At the r²SCAN+D3(BJ) level, α-krypton difluoride (at p = 1.5 GPa) shows a theoretical energy band gap of 3.25 eV. At the HSE06+D3(BJ) level, orthorhombic silver(II) fluoride in Immm, orthorhombic (+3% (010) biaxial strain) shows a theoretical energy band gap of 0.00 eV. Experiment gives unstrained AgF2 (alpha-AgF2, Pbca) a band gap of 2.2 eV (ceramic, spectroscopic ellipsometry). According to HISS, tetragonal TaPd2Au in I4/mmm, tetragonal (in the TaPd2Cu lattice) has a theoretical energy band gap of 0.00 eV. According to hybrid DFT (HSE06), cubic LiScPdGe in F-43m, cubic has a theoretical energy band gap of 0.80 eV. At the TPSS level, monoclinic Rb2Na2Pb4SbAs3 in Cm, monoclinic (-1% (001) biaxial strain) shows a theoretical energy band gap of 0.34 eV. According to hybrid DFT (HSE06), monoclinic V2Bi5O12 in C2/m, monoclinic (magnetic ordering: ferromagnetic) has a theoretical energy band gap of 1.18 eV. According to r²SCANh, trigonal Mg3Cd3Se4Te2 in P3m1, trigonal has a theoretical energy band gap of 1.57 eV. According to hybrid DFT (HSE06), orthorhombic Ta3Mo5 in Imm2, orthorhombic (at p = 8 GPa) has a theoretical energy band gap of 0.00 eV. According to SCAN+rVV10, Mg4SSe2Te in I-42m has a theoretical energy band gap of 3.04 eV. According to hybrid DFT (HSE06), ZnCd4S3Se2 in R3m has a theoretical energy band gap of 1.73 eV. According to evGW0@r²SCAN, orthorhombic SrTaNO2 in Ima2, orthorhombic (-1.5% (001) biaxial strain) has a theoretical energy band gap of 1.90 eV. When unstrained SrTaNO2 (perovskite, I4/mcm) is measured, the optical gap is 2.1 eV (powder, from absorption onset wavelength, diffuse reflectance). According to SCAN+rVV10, rhombohedral Si5CSn4 in R3m, rhombohedral has a theoretical energy band gap of 0.00 eV. According to r²SCAN+D4, triclinic C10H2F4O2S in P-1, triclinic (at p = 2 GPa) has a theoretical energy band gap of 3.24 eV. At the DFT (r2SCAN) level, monoclinic MgPd2O3 in C2/m, monoclinic shows a theoretical energy band gap of 0.00 eV. According to hybrid DFT (HSE06), monoclinic Cr3Te2Se2 in C2/m, monoclinic (spin-unpolarized) has a theoretical energy band gap of 0.00 eV. According to ωB97X, orthorhombic Sr3SnH2 in Cmcm, orthorhombic has a theoretical energy band gap of 4.07 eV. According to PBEsol+DMFT, tetragonal TiTaGe in I4/mmm, tetragonal has a theoretical energy band gap of 0.00 eV. At the HSE06+D3(BJ) level, Sn4Ta4TeSe3 in I4mm (+2% biaxial strain in the (001) plane, other dimensions held) shows a theoretical energy band gap of 0.00 eV. At the HSE06+D3 level, orthorhombic GaSCl in Amm2, orthorhombic (-0.75% (001) biaxial strain) shows a theoretical energy band gap of 3.93 eV. At the PBEsol+DMFT level, trigonal CoIr in P3m1, trigonal shows a theoretical energy band gap of 0.00 eV. According to DFT (r2SCAN), monoclinic Sr2SnS3 in C2/m, monoclinic has a theoretical energy band gap of 2.37 eV. At the HSE06+D3(BJ) level, C20H20F6O4PS12 in P-1 (at 0.5 GPa) shows a theoretical energy band gap of 0.00 eV. According to RS-DDH, Mg3WN4 in C2/m (+1% biaxial strain in the (001) plane, other dimensions held) has a theoretical energy band gap of 3.47 eV. At the hybrid DFT (HSE06) level, chalcopyrite CuInS2 in I-42d shows a theoretical energy band gap of 1.33 eV. Experimentally, it has a band gap of 1.55 eV (chalcopyrite, single crystal, 4.2 K, photoluminescence). At the AM05 level, tetragonal Co2Pd2Fe in I4mm, tetragonal shows a theoretical energy band gap of 0.00 eV. At the hybrid DFT (HSE06) level, Sr3Al2O6 in I4/mmm (+1.2% biaxial strain in the (100) plane) shows a theoretical energy band gap of 3.52 eV. In experiments on unstrained Sr3Al2O6 (Pa-3), the band gap is 6.3 eV. According to hybrid DFT (HSE06), monoclinic AuZn in P2_1/m, monoclinic has a theoretical energy band gap of 0.00 eV. Measurements on AuZn (CsCl type, Pm-3m) find a band gap of 0 eV (a metal, no gap). At the DFT (r2SCAN) level, monoclinic Sr2Cu2SnSe5 in C2/m, monoclinic shows a theoretical energy band gap of 0.00 eV. According to PBEsol0, orthorhombic Rb4F3Br in Pmmm, orthorhombic has a theoretical energy band gap of 6.35 eV. According to DFT (r2SCAN), tetragonal V5RhAl2 in P-4m2, tetragonal has a theoretical energy band gap of 0.00 eV. According to LC-ωPBE, orthorhombic silver tricyanomethanide in Ima2, orthorhombic (+1.6% biaxial strain in (010), no Poisson relaxation) has a theoretical energy band gap of 10.11 eV. At the DFT-PBEsol level, HfZr3P4 in P-3m1 shows a theoretical energy band gap of 0.00 eV.